Computed values

| Formula | Symmetry | Case | measured | Theory | Remark | Result |
|---|---|---|---|---|---|---|
| B2 LaAg | - | - | bulk modulus = 48.9 GPa (270 K, from measured elastic constants) | SCAN | - | bulk elastic modulus 59 GPa |
| defect chalcopyrite CdIn2Te4 | I-4 | - | a = 6.205, c = 12.4 Å (thiogallate) | r²SCAN+rVV10 | - | lattice parameter along the a axis 6.292 angstrom; lattice constant c 12.475 angstrom |
| NaCl-type SrSe | - | - | zone-centre TO phonon = 141 cm⁻¹ | PET-MAD, harmonic, on a structure that the potential relaxed and DFT didn't | without LO-TO splitting | top zone-centre optical mode 137 cm⁻¹ |
| mercury indium telluride HgIn2Te4 | I-42m | geometry: r2SCAN-rVV10 | band gap = 0.9 eV (defect stannite, single crystal, 300 K, direct, E perpendicular to c, electroreflectance) | HSE06 with spin-orbit coupling | - | theoretical lowest direct bandgap 0.89 eV |
| barium manganese phosphide BaMn2P2 | I4/mmm | - | - | PBE0 | - | bulk elastic modulus 53 GPa |
| GdAlO3 perovskite | Pnma | - | bulk modulus = 191 GPa (orthorhombic perovskite, single crystal, single-crystal XRD) | rev-vdW-DF2 | - | bulk elastic modulus 192 GPa |
| BaCuB2O5 | C2 | - | volume = 13.04 Å³/atom (diffraction) | r²SCAN+D3 | - | average volume per atom 13 A^3/atom |
| rock-salt RbCl | - | geometry: r2SCAN-rVV10 | band gap = 8.3 eV | HISS | - | theoretical lowest direct bandgap 7.02 eV |
| copper phosphide CuP2 | P21/c | - | formation enthalpy = -29 kcal/mol (298 K) | DFT-PBEsol | - | formation energy -0.2 eV atom⁻¹ |
| AlTi4N3 MAX phase | - | - | volume = 11.33 Å³/atom (diffraction) | DFT (r2SCAN) | - | average volume per atom 11 A^3/atom |
| ZrGeTe4 | Cmc21 | geometry: r2SCAN-rVV10 | band gap = 0.5 eV (photoresponse onset) | r²SCANh | - | theoretical band gap E_g 0.9 eV |
| rock-salt CsF | Fm-3m | on the r2SCAN structure | - | evGW0 | - | theoretical lowest direct bandgap 9.96 eV |
| La3Ni | Pnma | - | - | vdW-DF3-opt2 | - | lattice parameter along the a axis 7.072 angstrom; lattice constant b 10.069 angstrom; lattice constant c 6.499 angstrom |
| MnWO4 | P2/c | - | volume = 11.58 Å³/atom (diffraction) | DFT (r2SCAN) | - | average volume per atom 11 A^3/atom |
| orthorhombic LuFeO3 | Pnma | - | volume = 10.94 Å³/atom (diffraction) | optB86b-vdW | - | average volume per atom 11 A^3/atom |
| rock-salt AgCl | - | - | bulk modulus = 44.1 GPa | rev-vdW-DF2 | - | bulk elastic modulus 50 GPa |
| zinc-blende GaN | F-43m | - | zone-centre TO phonon = 555 cm⁻¹ (zincblende, 298 K, Raman) | revPBE | - | long-wavelength transverse optical (TO) phonon frequency 507 cm⁻¹ |
| KTP-type RbTiO(PO4) | - | - | - | vdW-DF-cx | - | formation energy -2.7 eV atom⁻¹ |
| KAg11V4O16 | Pbca | - | - | r²SCANh | - | lattice parameter along the a axis 10.435 angstrom; lattice constant b 16.629 angstrom; lattice constant c 10.637 angstrom |
| klockmannite CuSe | P63/mmc | - | volume = 19.31 Å³/atom (diffraction) | revPBE | - | average volume per atom 21 A^3/atom |
| pyrochlore Y2Ti2O7 | Fd-3m | - | volume = 11.70 Å³/atom (293 K, diffraction) | revPBE+D3 | - | average volume per atom 12 A^3/atom |
| Ag8SiS6 | Pna21 | - | - | HSE06+D3 | - | formation energy -0.3 eV atom⁻¹ |
| vanadium oxide V6O13 | C2/m | - | - | r²SCAN+D4 | - | spin moment of vanadium 0.74 μ_B; spin moment of oxygen 0.14 μ_B |
| ZB GaAs | - | - | bulk modulus = 75 GPa (cubic) | MS2 | - | bulk elastic modulus 70 GPa |
| Co-Mn-Sn compound Co2MnSn | Fm-3m | - | formation enthalpy = -62.5 kJ/mol, or -0.162 eV per atom (give or take 0.029, at 298 K, by direct synthesis calorimetry) | r²SCAN, corrected for spin-orbit coupling | - | formation energy -0.1 eV atom⁻¹ |
| rock-salt BaSe | Fm-3m | - | volume = 35.94 Å³/atom (diffraction) | DFT (r2SCAN) | - | average volume per atom 37 A^3/atom |
| Gd5Si3 | P63/mcm | - | volume = 25.19 Å³/atom (diffraction) | PBE0 | - | average volume per atom 26 A^3/atom |
| NaCl-type LaTe | - | - | volume = 32.91 Å³/atom (diffraction) | r²SCANh | - | average volume per atom 34 A^3/atom |
| orthorhombic SiS2 | - | - | volume = 24.65 Å³/atom (diffraction) | PET-OMATPES (a learned potential that was trained on r²SCAN), at its own relaxed structure and not DFT's | - | average volume per atom 27 A^3/atom |
| Bi12TiO20 | I23 | - | - | r²SCAN+D3 | - | theoretical lowest direct bandgap 3.24 eV |
| Cu3Au-type CrPt3 | - | - | a = 3.874 Å (quoted Cr-Cr distance along the cube edge) | BLYP | - | lattice parameter along the a axis 3.989 angstrom |
| cubic perovskite KMnF3 | - | - | ordered moment = 5.1 μB (perovskite, for Mn, neutron diffraction) | r²SCAN+D3 | - | spin moment of manganese 4.18 μ_B |